DFT results

## Pb4MnSe2Te3 (space group I4mm), (001)-plane biaxial strain: +1.2%
HSE06 results
remark: not the ground state
calculated energy gap: 0.9 eV

## Ru5Pt4 intermetallic (space group I4/mmm)
r2SCAN results
calculated energy gap: 0.0 eV

## HgZn2S2Se (space group R3m)
vdW-DF-cx results
calculated energy gap: 0.2 eV

## LiZrCoPb (space group P4/nmm)
BEEF-vdW results
calculated energy gap: 0.0 eV

## ordered Nb3In0.5Ga0.5 (space group Pm-3), +2.4% strain applied along the [111] axis
HSE03 results
calculated energy gap: 0.0 eV

## L12 PdCu3 (space group Pm-3m), -0.75% uniaxial strain along [110]
LDA results
calculated energy gap: 0.0 eV
experimental value: unstrained PdCu3 (Fm-3m): band gap 0 eV (a metal, no gap)

## n = 3 Ruddlesden–Popper Sr4Ti3O10, external pressure of 3 GPa
HSE06 results
calculated energy gap: 3.3 eV
experimental value: Sr4Ti3O10 (I4/mmm): band gap 3.39 eV (film, 49.3 nm, in the basal plane, ellipsometry and reflectivity)

## L12 Pt3Al, (111)-plane biaxial strain: +2%
GW (G₀W₀@PBEsol) results
calculated energy gap: 0.0 eV

## Ru4CoAu4 intermetallic (space group I4/mmm), (100)-plane biaxial strain: -1.2%
HISS results
calculated energy gap: 0.0 eV

## Sr3Ru2Se7 (space group I4/mmm)
HSE06 results
calculated energy gap: 0.0 eV

## CuLaPd intermetallic (space group P-62m)
PBEsol results
calculated energy gap: 0.0 eV

## NiNb2O6 (space group Cmmm)
HSE06 results
remark: not the ground state
calculated energy gap: 2.7 eV
experimental value: NiNb2O6 (columbite-type orthorhombic, Pbcn): band gap 2.2 eV

## Fe7Ga intermetallic (space group I4/mmm)
HSE06 results
calculated energy gap: 0.0 eV

## stannite-type Cu2HgSnTe4
PBE0 results
calculated energy gap: 0.9 eV

## strontium magnesium lead germanide SrMg2PbGe (space group I4mm)
PBEsol results
calculated energy gap: 0.0 eV

## Ti6CoPt intermetallic (space group I4/mmm)
HSE06 results
calculated energy gap: 0.0 eV